Computed values

Na3Fe2S4 (space group Pnma) | HSE | calculated least direct gap 2.69 eV
tetragonal Ca₂NpF₈ (space group I4/mmm) | HSE | calculated least direct gap 4.12 eV
orthorhombic Rb₂O₂ (space group Cmce) | HSE | calculated least direct gap 3.65 eV | calculated band gap with spin-orbit coupling 3.65 eV
β-As₂Te₃ | GW (G0W0@HSE06) | calculated least direct gap 0.45 eV | quasiparticle weight at valence top 0.77 | quasiparticle weight at conduction bottom 0.78 | calculated band gap with spin-orbit coupling 0.32 eV | calculated least direct gap with spin-orbit coupling 0.35 eV; vs experimental value: As2Te3 (monoclinic, C2/m): band gap 1.0 eV (0 K)
Cu2SiS3 (space group Fdd2) | r²SCAN | calculated least direct gap 1.32 eV; vs experimental value: Cu2SiS3 (Cc): band gap 2.56 eV (powder)
monoclinic BeGa₂I₄ (space group Cm) | HSE | calculated least direct gap 3.23 eV | calculated band gap with spin-orbit coupling 2.70 eV | calculated least direct gap with spin-orbit coupling 3.00 eV
rhombohedral Fr₂Cu₃ZrF₁₂ (space group R3̄m) | HSE | calculated least direct gap 4.70 eV | calculated band gap with spin-orbit coupling 4.69 eV
trigonal Na₃H₂Cl (space group P3̄m1) | HSE | calculated least direct gap 5.25 eV | calculated band gap with spin-orbit coupling 5.06 eV
Rb2Np2TiS6 (space group C2/m) | HSE | calculated least direct gap 0.74 eV
monoclinic Na₃Co(CO₃)(PO₄) (space group P2₁) | HSE | calculated least direct gap 4.88 eV
monoclinic NaCr₃S₅ (space group C2/m) | r²SCAN | calculated least direct gap 1.44 eV
tetragonal Li₂LaCeO₂Se₂ (space group P4mm) | HSE | calculated least direct gap 2.97 eV
triclinic C₁₃H₁₃ClN₂O (space group P1̄) | HSE | calculated least direct gap 2.77 eV | calculated band gap with spin-orbit coupling 2.64 eV
trigonal Rb₃NaCr₂Br₉ (space group P3̄m1) | HSE | calculated least direct gap 0.41 eV
triclinic AgPb(BF₄)F₂ (space group P1) | r2SCAN+rVV10 | calculated least direct gap 3.89 eV | calculated band gap with spin-orbit coupling 3.28 eV
tetragonal Ba₂SrBiN (space group P4/mmm) | HSE | calculated least direct gap 0.24 eV | calculated band gap with spin-orbit coupling 0.00 eV